DFT results

compound  space group  system  method  remark  result  experiment
Rh3Ni2CuAl6  C2/m  Ag substituting for Rh (site 1 of 2), 1 in 9  PBEsol  -  density of states within about 0.4 eV of the Fermi level 0.430 states/eV per atom  -
InGa3AsSb3  Cm  -  mBEEF  -  density of states within about 0.4 eV of the Fermi level 0.400 states/eV per atom  -
La2AgAl7  P-4m2  Sn substituting for Al (site 2 of 5), 1 in 28  HSE06  -  density of states within about 0.4 eV of the Fermi level 0.315 states/eV per atom  -
Au3 Pd4 Ti1  C2/m, monoclinic  point defect Ni_Au (next to 4 Au and 8 Pd), 1-in-12 replacement  r2SCAN  -  density of states within about 0.4 eV of the Fermi level 0.567 states/eV per atom  -
PuSb (plutonium monoantimonide)  Fm-3m, cubic  -  HSE06  -  density of states within about 0.4 eV of the Fermi level 1.389 states/eV per atom; spin polarisation near the Fermi level 85.26 %; largest spin moment on one atom 5.008 μB  ordered moment 0.75 μB (single crystal, for Pu, neutron diffraction)
ordered W0.25Mo0.75  P2/m, monoclinic  neutral point defect Vac_W, supercell size: 32 atoms  HSE06  -  density of states within about 0.4 eV of the Fermi level 0.442 states/eV per atom  -
C3 Hf4 Mo1 N2  R-3m, rhombohedral  point defect O_N, 1-in-6 replacement  HSE06  -  density of states within about 0.4 eV of the Fermi level 0.203 states/eV per atom  -
Al3 Sn1 Sr2  R-3m, rhombohedral  -  optB88-vdW  -  density of states within about 0.4 eV of the Fermi level 0.422 states/eV per atom  -
Au1 Cu1 In1  I4mm, tetragonal  point defect Ni_Cu, 1-in-9 replacement  PBEsol  -  density of states within about 0.4 eV of the Fermi level 0.326 states/eV per atom  -
Ca2 Mg1 Pd3 Sb4  P-4m2, tetragonal  -  PBEsol  -  density of states within about 0.4 eV of the Fermi level 0.358 states/eV per atom  -
Ag1 In3  Pm-3m, cubic  point defect Sn_In (10-fold site), 1-in-18 replacement  LDA  -  density of states within about 0.4 eV of the Fermi level 0.400 states/eV per atom  -
Ir2 Pd1 Si2  P4/mbm, tetragonal  neutral point defect Vac_Ir, supercell size: 40 atoms  HSE12  -  density of states within about 0.4 eV of the Fermi level 0.240 states/eV per atom  -
In3 Te4  R-3m, rhombohedral  point defect Cd_In (site 1 of 2), 1-in-12 replacement  r2SCAN  doubtful  density of states within about 0.4 eV of the Fermi level 0.207 states/eV per atom  -
Al3 Mo1 Ru4  P4/mmm, tetragonal  neutral point defect Al_Ru, supercell size: 32 atoms  HSE06  doubtful: the average over energy may be far from the value at the Fermi level itself, and can even change the other way  density of states within about 0.4 eV of the Fermi level 0.216 states/eV per atom  -
Ir8 O15 Se1  R3, rhombohedral  -  r2SCAN  -  density of states within about 0.4 eV of the Fermi level 0.564 states/eV per atom  -
Al5 Ru1 W2  P4/mmm, tetragonal  point defect Pb_Al (next to 8 Al and 4 W), 1-in-20 replacement  HSE06  -  density of states within about 0.4 eV of the Fermi level 0.425 states/eV per atom  -